## rh-indium oxide
GGA-PBEsol results
ΔHf: -1.63 eV/atom
lab value: formation enthalpy -925.92 kJ/mol (α, 298 K)

## Nb2TaCN2 [Immm, #71]
PET-OMAD-S (machine-learned potential) results
ΔHf: -1.03 eV/atom

## Sn3Cd3Ni2Pt2 [Pm, #6]
MACE-MPA-0 (machine-learned potential) results
ΔHf: -0.25 eV/atom

## Sn3TaSe8 [P2/m, #10]
GGA-PBEsol results
remark: doubtful: it includes the strain energy of another functional's geometry
ΔHf: -0.39 eV/atom

## Mo3TaS5Se3 [Pm, #6]
PBE+D3(BJ) results
ΔHf: -0.92 eV/atom

## TiPBr [P3m1, #156]
PET-OMat-S+D3(BJ) (machine-learned potential) results
ΔHf: -0.90 eV/atom

## NaCl-type hafnium carbide
GGA-PBEsol results
remark: doubtful: it includes the strain energy of another functional's geometry
ΔHf: -0.99 eV/atom
lab value: formation enthalpy -208 kJ/mol (298 K)

## GaBP2 [P3m1, #156]
MACE-MPA-0 (machine-learned potential) results
ΔHf: -0.12 eV/atom

## Ge3HfSi2N8 [C2]
PET-MAD-S 1.6+D3(BJ) (machine-learned potential) results
ΔHf: -0.77 eV/atom

## TiK4O4 [P-1, #2]
AM05 results
ΔHf: -2.24 eV/atom

## MgGaInO4 [R3m, #160]
DFT-LDA results
ΔHf: -2.34 eV/atom

## Ni2Ti2GeSi [Pmn21, #31]
r²SCAN results
remark: doubtful: it includes the strain energy of another functional's geometry
ΔHf: -0.78 eV/atom

## MoTaTe3Se, nanosheet
GGA-PBEsol results
ΔHf: -0.38 eV/atom

## InSbSTe2 [R3m, #160]
PBEsol+D3(BJ) results
ΔHf: -0.22 eV/atom

## Zn4CdMg3Se8 [P3m1, #156]
GGA-PBE results
ΔHf: -0.88 eV/atom

## Nb2CN [Amm2, #38]
r²SCAN results
ΔHf: -0.85 eV/atom

## Zn2MgO3 [C2/m, #12]
DFT-LDA results
ΔHf: -2.09 eV/atom

## Cu2SrSb2 [P4/nmm, #129]
PET-OMat-S (machine-learned potential) results
ΔHf: -0.43 eV/atom

## In3NPAs [Cm]
r²SCAN results
ΔHf: -0.19 eV/atom

## CrWP2 [P3m1, #156]
r²SCAN results
remark: doubtful: it includes the strain energy of another functional's geometry
ΔHf: -0.38 eV/atom

## SrCaCd4Sb4 [C2/m]
MACE-MPA-0 (machine-learned potential) results
ΔHf: -0.49 eV/atom

## Ti2Hf2C3N [R-3m, #166]
GGA-PBEsol results
ΔHf: -1.19 eV/atom

## SnTaSi8C10 [Pm, #6]
GGA-PBE results
ΔHf: -0.01 eV/atom

## B2 CuPd
DFT-LDA results
remark: doubtful: it includes the strain energy of another functional's geometry
ΔHf: -0.10 eV/atom
lab value: formation enthalpy -25.3 kJ/mol, or -0.131 eV/atom

## Ti4NbN5 [I4/m]
GGA-PBE results
ΔHf: -1.60 eV/atom

## GeSb2Se2Te2 [R3m, #160], nanosheet, 1-layer-thick film
r2SCAN+rVV10 results
remark: doubtful: it includes the strain energy of another functional's geometry
ΔHf: 0.04 eV/atom

## Cd3Mg3S3Te2Se [P31m, #157]
DFT-LDA results
remark: doubtful: it includes the strain energy of another functional's geometry
ΔHf: -0.80 eV/atom

## Sc4Sb3AsSe8Te4 [R3m, #160]
r2SCAN+D3(BJ) results
ΔHf: -0.90 eV/atom

## NiSb2 [Pnnm]
DFT-LDA results
remark: doubtful: it includes the strain energy of another functional's geometry
ΔHf: -0.24 eV/atom
lab value: formation enthalpy -74.1 kJ/mol, or -0.256 eV/atom (ε)

## D019 GaTi3
PET-OMAD-S (machine-learned potential) results
ΔHf: -0.35 eV/atom

## Al2Ga2P3As [Pm, #6]
GGA-PBEsol results
ΔHf: -0.45 eV/atom

## HgAg2Sr [Cmcm, #63]
PET-OMAD-S (machine-learned potential) results
ΔHf: -0.29 eV/atom